Computed values

[PBEsol] PbSnSSe [R3m], (11-20) surface, 6.4 Å film: ionization potential (IP) = 4.24 eV
[PBE] tungsten molybdenum silicide WMoSi4 [#65], (010) face, 3.9 Å film (remark: doubtful: it includes the strain energy of another functional's geometry): surface energy per unit area = 2.36 J/m²
[PBEsol] gold chromium vanadium oxide AuCrV2O7 [#5], Cr_i⁰ center, 33-atom cell, from the pure elements: defect formation enthalpy ΔHf = 0.76 eV
[PBE] nickel cobalt silicide NiCoSi4 [#166], (11-20) face, 7.6 Å film: workfunction = 4.94 eV
[HSE06@PBE] rhombohedral BiAlO3 [R3c]: calculated smallest direct gap = 4.391 eV
[HSE06@PBE] Li4NH(001) [#88], 7.4 Å film: calculated energy gap = 1.90 eV
[LDA] Ga2SeS [P63mc]: hole effective mass (harmonic mean over directions) = 0.325 m_0
[PBE+D3(BJ)] MgSnO2I2 [#25], nanosheet, 2 layers (remark: doubtful): workfunction = 5.86 eV
[PBEsol] Ge3SiO8 [#148], Al_Ge center, 1 in 6: substitution energy E_sub = -2.20 eV
[MEAM (force field)] D0c Pt3Al (remark: doubtful): volume per atom = 14.5 Å³ per atom
[PBEsol] niobium rhenium germanide NbReGe4 [#12], (100) face, 4.1 Å film: mean distance to the closest neighbouring atom = 2.643 angstrom, film thickness (nucleus to nucleus) = 2.645 angstrom, shortest interatomic distance = 2.619 angstrom
[PBEsol] Ti2WSe3Te3, sheet: mean distance to the closest neighbouring atom = 2.582 angstrom, thickness between the outermost atoms = 3.412 angstrom, cell parameter a = 6.046 angstrom, mean interatomic distance between titanium and its 6 nearest neighbouring atoms = 2.658 angstrom, mean interatomic distance between tungsten and its 6 nearest neighbouring atoms = 2.621 angstrom
[PBEsol] tetragonal MoSi2: volume per atom = 13.3 Å³ per atom; vs experiment: volume = 13.42 Å³/atom (diffraction)
[PBE+D3(BJ)] I-AuBr [I41/amd]: formation energy from the elements = -0.16 eV per atom; vs experiment: AuBr (phase not stated): formation enthalpy = -14 kJ/mol (298 K)
[rev-vdW-DF2] SnO [Pmn21], sheet, 3 layers: electron band mass = 0.36 m_0
[MACE-MPA-0 (machine-learned potential)] LaScNb2O8 [C2]: volume per atom = 12.8 Å³ per atom